* ScSbSe2S, sheet: DFT (PBEsol) computed band gap 1.22 eV
* Sn2Ge3S7Se3, sheet: DFT (PBE) computed band gap 0.47 eV
* Sr2H3NSe6 in P-62m, No. 189: vdW-DF-cx computed band gap 0.00 eV
* ferroelectric NbLiO3 in R3c, No. 161: DFT (PBEsol) computed band gap 3.60 eV; vs measured: optical gap 3.91 eV (UV absorption edge at an absorption coefficient of 20 cm-1)